First-principles data

PET-OMat-S (machine-learned potential) predicts that NbAg4 (C2/m) has a modulus of rigidity (Hill average) of 27.18 GPa, a Young's modulus E in the Hill approximation of 75.42 GPa, a highest zone-center phonon frequency of the computed cell of 182.2 cm-1, an isotropic Poisson ratio (VRH) of 0.387, an aggregate compressional wave velocity VP of 3.885 km s⁻¹ and a polycrystalline transverse sound velocity of 1.667 km s⁻¹.

r²SCAN predicts that VPO5 (P42/mbc) has a lowest optical-branch frequency at the BZ center (negative for an imaginary mode) of -34.80 cm-1, a mean electronic dielectric constant ε∞ of 3.810, an isotropically averaged refractive index n(λ → ∞) of 1.952 and a birefringence n∥ − n⊥ relative to the optic axis of 0.164.

Measurements on InGaSe2 (I4/mcm) find a = 8.051, c = 6.317 Å (X-ray diffraction). r²SCAN gives TlSe-type InGaSe2 (I4/mcm) an a of 8.121 Å, a unit-cell parameter c of 6.329 Å, a mass per unit volume of 5.450 g/cm3, a ⟨dNN⟩ of 2.616 Å, a smallest first-neighbour distance of indium of 3.164 Å and a maximum distance from In to its first-shell neighbors of 3.434 Å.

LDA gives C4H3BrN2 (P21/c) (at 3 GPa) a conduction-band effective mass of 3.03 m₀.